According to PBEsol, pyrite-type RuS2 (Pa-3) (at 9 GPa) has an electron effective mass of 0.32 m_e.
Experiment gives SiC (R3m) a volume of 10.33 Å³/atom (diffraction). According to WC, SiC (P3m1, #156) has a volume of 10.5 Å³/atom.
At the PET-OMAD-S (machine-learned potential) level, HfTiWSi$_6$ (P2, #3) shows a lowest optical phonon at the zone centre (negative if imaginary) of 113.2 cm⁻¹.
Experimentally, BiFeO3 (R3c) at ambient pressure has an ordered moment of 3.75 μB (for Fe). At the PBEsol level, rhombohedral BiFeO$_3$ (R3c, #161) (pressurized to 2.5 GPa) shows a largest spin moment on one atom of 3.355 μB.